{"formula": "β-V₂O₅", "case": "+2.4% (001) biaxial strain, out-of-plane dimension fixed", "measured": "unstrained V2O5 (Pmmn): smallest direct gap = 2.3 eV (powder, diffuse reflectance)", "xc": "HSE06+D3(BJ)", "computed direct gap E_g,dir [eV]": 3.335, "elastic strain energy [meV atom⁻¹]": 10.28, "average in-plane stress (tensile positive) [GPa]": 5.543}
{"formula": "zincblende GaSb", "case": "under +0.75% shear between [110] and [001]", "measured": "unstrained GaSb (F-43m): electron mobility = 0.5 m²/(V s), or 5000 cm²/(V s) (300 K, pure); unstrained GaSb (sphalerite, F-43m): hole mobility = 1400 cm²/(V s) (298 K)", "xc": "PBEsol on HSE06 bands + spin-orbit coupling", "μ_n (directional avg., T = 300 K) [cm²/(V s)]": 48690, "isotropically averaged hole mobility (T = 300 K) [cm²/(V s)]": 1193}
{"formula": "tetragonal Ba₄Ge₃O₁₀", "sg": "I4/mmm, #139", "xc": "SOGGA", "mean atomic volume [Å³ per atom]": 12.9}
{"formula": "monoclinic PbGe₂Br₆", "sg": "C2/m, #12", "xc": "evGW0@r²SCAN", "computed band gap [eV]": 3.47}
{"formula": "tetragonal In₂Ga₅As₇", "sg": "I4̄m2, #119", "xc": "PBEsol", "second-order elastic constant C44 [GPa]": 46.43, "Poisson's ratio ν_H in the Hill approximation": 0.261, "hardness (Vickers, empirical estimate) [GPa]": 5.504, "polycrystalline longitudinal elastic wave velocity v_l [km/s]": 4.564, "speed of sound (shear waves, polycrystal) [km/s]": 2.595, "Θ_D (elastic) [K]": 297.1}
{"formula": "tetragonal AgSbF₄", "sg": "P4/mmm, #123", "xc": "PBEsol+D4", "second-order elastic constant C33 [GPa]": 115.4, "second-order elastic constant C44 [GPa]": 16.28, "Poisson's ratio ν_H in the Hill approximation": 0.366, "polycrystalline longitudinal elastic wave velocity v_l [km/s]": 4.507, "speed of sound (shear waves, polycrystal) [km/s]": 2.070, "Θ_D (elastic) [K]": 286.1}
{"formula": "Co6Zn3Si2Ge", "sg": "Cmmm", "xc": "r²SCAN", "mean interatomic distance between germanium and its 8 nearest neighbouring atoms [Å]": 2.369}
{"formula": "La2Co2SnSi", "sg": "P4mm", "xc": "LDA", "density of states N(E) averaged over approximately E_F ± 0.2 eV [states/eV per atom]": 0.931, "spin polarisation in the vicinity of the Fermi level [%]": -7.98, "largest local magnetic moment (spin contribution) [Bohr magnetons]": 0.655}
{"formula": "YCu2Al3", "sg": "P6/mmm", "case": "+4.5% shear strain between [0001] and [11-20]", "xc": "AM05", "density of states N(E) averaged over approximately E_F ± 0.2 eV [states/eV per atom]": 0.264, "elastic strain energy [meV atom⁻¹]": 8.895, "τ [GPa]": 3.887}
{"formula": "orthorhombic FeB", "sg": "Cmcm, #63", "measured": "FeB (Pnma): formation enthalpy = -71.13 kJ/mol (298 K)", "xc": "HSE06", "remark": "doubtful", "E_f [eV/atom]": -0.14}
{"formula": "rhombohedral La₂CoGe", "sg": "R3m, #160", "xc": "AM05", "computed band gap [eV]": 0.00}
{"formula": "tetragonal Sr₃BeN₂O", "sg": "P4/mmm, #123", "xc": "HSE06", "computed band gap [eV]": 1.96}
{"formula": "CoIr3Sb4TeSe3", "sg": "R3", "xc": "MS2", "remark": "doubtful: it includes the strain energy of another functional's geometry", "excess enthalpy over a mechanical mixture of R3 Ir₄Sb₄TeSe₃ and R3 Co₄Sb₄TeSe₃ [meV atom⁻¹]": 14.81}
{"formula": "tetragonal Ta₂CrIr", "sg": "P4/mmm, #123", "case": "at 4 GPa", "xc": "HSE06", "density of states N(E) averaged over approximately E_F ± 0.2 eV [states/eV per atom]": 0.512, "mean Fermi velocity ⟨v_F⟩ [10⁵ m/s]": 4.321}
{"formula": "tetragonal AgNi₂Ga", "sg": "P4/mmm, #123", "xc": "HSE06", "computed band gap [eV]": 0.00}
{"formula": "NiCu2", "sg": "I4/mmm", "case": "on the lattice of NiAu2", "xc": "r²SCAN", "remark": "without LO-TO splitting", "highest Γ-point phonon frequency [cm^-1]": 145}
{"formula": "monoclinic Sc₆SbAs₃Se₂", "sg": "C2, #5", "xc": "r²SCAN+SOC", "density of states N(E) averaged over approximately E_F ± 0.4 eV [states/eV per atom]": 0.359}
{"formula": "monoclinic PbCd₃Se₂S₂", "sg": "C2, #5", "xc": "r²SCAN", "mean high-frequency relative permittivity": 6.321, "isotropically averaged refractive index n(λ → ∞)": 2.514}
{"formula": "tetragonal POCl", "sg": "P4/nmm, #129", "xc": "RS-DDH", "computed band gap [eV]": 1.81}
{"formula": "monoclinic Mg₂CuN₂", "sg": "C2/m, #12", "xc": "r²SCAN", "mean atomic volume [Å³ per atom]": 12.6}
{"formula": "MgVO3", "sg": "Cmcm", "xc": "PET-OMat-S+D3(BJ) (machine-learned potential)", "Hill shear modulus [GPa]": 31.68, "VRH Young's modulus [GPa]": 86.93, "Poisson's ratio ν_H in the Hill approximation": 0.372, "polycrystalline longitudinal elastic wave velocity v_l [km/s]": 7.353, "speed of sound (shear waves, polycrystal) [km/s]": 3.321, "Θ_D (elastic) [K]": 459.9}
{"formula": "rhombohedral NbMoCN", "sg": "R3m, #160", "case": "at 2.5 GPa", "xc": "PBEsol", "density of states N(E) averaged over approximately E_F ± 0.2 eV [states/eV per atom]": 0.395, "mean Fermi velocity ⟨v_F⟩ [10⁵ m/s]": 5.236}
{"formula": "tetragonal Nb₆Mn₄AgPd", "sg": "I4/mmm, #139", "xc": "PBEsol", "E_f [eV/atom]": -0.07}
{"formula": "rhombohedral Zr₃N₄", "sg": "R3̄m, #166", "case": "under biaxial strain of +0.8% in the (0001) plane", "xc": "r²SCAN", "elastic strain energy [meV atom⁻¹]": 2.155, "average in-plane stress (tensile positive) [GPa]": 3.671}